We ran DFT (LDA) on the point defect V_Sn⁰ (site 1 of 4) in Ge3SiSn4 (space group #6) (relative to the pure elements, supercell of 32 atoms) (remark: doubtful: it includes the strain energy of another functional's geometry) and found that its formation enthalpy is 2.72 eV.
In the lab, MgZnO2 (alloy, P63mc) shows a band gap of 4.5 eV (film). When Cl substituting for O (site 5 of 6) in MgZnO2 (space group P3m1) (1 in 18) is calculated with DFT (r2SCAN), the computed largest E_g near the Fermi energy is 1.635 eV and the computed E_gap (HOMO-LUMO) is 0.000 eV.
When a sheet of 2H-vanadium ditelluride (1L) is calculated with DFT (LDA), the net magnetic moment μ is 0.31 μB per atom.
When AlN2Sc (space group #31) is calculated with DFT-PBEsol, the ε_s is 17.0.
In the lab, bulk ZnSnAs2 (I-42d) shows a band gap of 0.7 eV. We ran WC on the (110) surface of chalcopyrite ZnSnAs2 (space group I-42d) (10.3 Å film) and found that its computed VBM–CBM gap is 0.30 eV.
We ran HSEsol on the CdPbSeTe (11-20) surface (space group #160) (slab thickness = 8.5 Å) and found that its computed minimum direct band gap is 1.898 eV.
We ran DFT-PBE on the point defect V_P⁰ in KP2S7Sb (space group #5) (33-atom simulation cell) and found that its computed largest E_g near the Fermi energy is 1.099 eV and its computed E_gap (HOMO-LUMO) is 0.320 eV.
When Cd2Hg3Te6Zn (space group #8) is calculated with WC, the computed VBM–CBM gap is 0.23 eV.
We ran DFT (r2SCAN) on the point defect Ta_Nb (site 2 of 2) in C2NbSi (space group #156) (sublattice concentration 1/8) and found that its substitutional energy is -0.17 eV.
When AlN8Sc6Y (space group #12) is calculated with DFT-PBE, the computed E_gap (HOMO-LUMO) is 0.183 eV.
When NbWSe4 (space group P-6m2) is calculated with optB88-vdW, the electronic DOS in a window of about ±0.4 eV centered on the Fermi energy is 0.393 states/eV per atom.
When the (001) facet of SnF2 (tin(II) fluoride) (space group #92) (slab thickness = 10.6 Å) is calculated with SCAN, the valence band maximum below the vacuum level is 5.90 eV.
When a sheet of B2O3 (space group R-3c) (4 layers) is calculated with rev-vdW-DF2, the electron effective mass is 0.57 m₀.
When the Ge2SiSn (11-20) surface (space group #160) (H-passivated thin film, t = 8.2 Å) is calculated with DFT-PBEsol, the valence band maximum below the vacuum level is 4.51 eV.
We ran PBE+D3(BJ) on the point defect Bi_Te in HfTe2 (hafnium ditelluride) (space group #164) (-2% (0001) epitaxial strain, dopant fraction 1/18) and found that its unit cell dimension a is 3.811 Å, its cell parameter along the c axis is 6.649 Å, its mean distance between the dopant and its 3 nearest neighbours is 2.989 Å and its atomic volume change ΔΩ/Ω_0 is 0.070 %.
When the point defect As_S in MoS2Se2W (space group #187) (sublattice concentration 1/8) is calculated with PBE+D3(BJ), the unit cell dimension a is 3.229 Å, the cell parameter along the c axis is 12.29 Å, the mean distance between the dopant and its 3 nearest neighbours is 2.543 Å and the atomic volume change ΔΩ/Ω_0 is -0.170 %.
In experiments on Sc (P63/mmc), a = 3.309, c = 5.273 Å (α, hcp) and the density is 2992 kg/m³ (hexagonal). We ran DFT (LDA) on hcp scandium and found that its unit cell dimension a is 3.231 Å, its cell parameter along the c axis is 4.987 Å, its mass per unit volume is 3.311 g/cc, its mean NN distance is 3.114 Å and its average distance from Sc to its 12 nearest neighbors is 3.173 Å.
In the lab, undoped ZnO (hexagonal, P63mc) shows a band gap of 3.3 eV. We ran DFT (LDA) on the point defect Cl_O in ZnO (zinc(II) oxide) (sublattice concentration 1/18) and found that its computed largest E_g near the Fermi energy is 0.806 eV and its computed E_gap (HOMO-LUMO) is 0.000 eV.
When CoMnNiPd (space group #25) is calculated with MACE-MPA-0 (machine-learned potential), the mean atomic volume is 12.9 A^3/atom.
When the point defect S_Se⁰ (site 5 of 7) in Pt3SSe7Ta (space group #156) (relative to the pure elements, supercell of 36 atoms) is calculated with PET-OMAD-S (machine-learned potential) (remark: doubtful: it includes the strain energy of another functional's geometry), the formation enthalpy is -0.53 eV.
We ran DFT-PBEsol on the (010) surface of Ga5As4Sb (space group Cm) (8.1 Å film) and found that its valence band maximum below the vacuum level is 4.86 eV.
Measurements on the (0001) surface of Ru (P63/mmc) find a work function of 5.51 eV ((0001) face). When the (0001) surface of hcp Ru (space group P63/mmc) (4.2 Å film) is calculated with AM05, the vacuum work function is 5.01 eV.
We ran PET-OMAD-S (machine-learned potential) on the point defect V_Se⁰ in a sheet of NbSe2 (niobium diselenide) (36-site supercell, μ_Se at the Se-rich limit) and found that its formation enthalpy is 2.52 eV.
As measured, GeO2 (P42/mnm) has a band gap of 4.68 eV (rutile, 10 K, optical absorption). When tetragonal germania is calculated with DFT (LDA), the computed largest E_g near the Fermi energy is 1.473 eV and the computed E_gap (HOMO-LUMO) is 1.473 eV.
We ran DFT-PBEsol on the B2CoNi (100) surface (space group #12) (slab thickness = 10.8 Å) and found that its γ_surf is 2.47 J/m².
When GeLi4O6Si (space group #8) is calculated with DFT-PBEsol, the hole effective mass (harmonic mean over directions) is 2.582 m₀ and the E_mix (ref. Li2GeO3 and Li2SiO3, both Cmc21) is 2.381 meV/atom.
We ran MACE-MPA-0 (machine-learned potential) on MoReS2Te2 (space group #44) and found that its mean atomic volume is 22.2 A^3/atom.
We ran DFT (r2SCAN) on the NbO4Ti (100) surface (space group #119) (slab thickness = 5.9 Å) (remark: doubtful: it includes the strain energy of another functional's geometry) and found that its γ_surf is 0.92 J/m².
We ran DFT (r2SCAN) on the GeSiV (110) surface (space group #22) (slab thickness = 6.1 Å) (remark: doubtful: it includes the strain energy of another functional's geometry) and found that its γ_surf is 1.51 J/m².
We ran rev-vdW-DF2 on Al substituting for Pt (site 1 of 2) in Ti2Pt3Se10 (space group P-3m1) (11.1% Al) and found that its electronic DOS in a window of about ±0.4 eV centered on the Fermi energy is 0.293 states/eV per atom.
When O substituting for N (site 3 of 3) in Hf4Nb2CN5 (space group P-3m1) (20% O) is calculated with rSCAN, the electronic DOS in a window of about ±0.4 eV centered on the Fermi energy is 0.275 states/eV per atom.
We ran HSE06@PBE on a sheet of MoSSe3W (space group #8) (1L) and found that its computed VBM–CBM gap is 2.03 eV.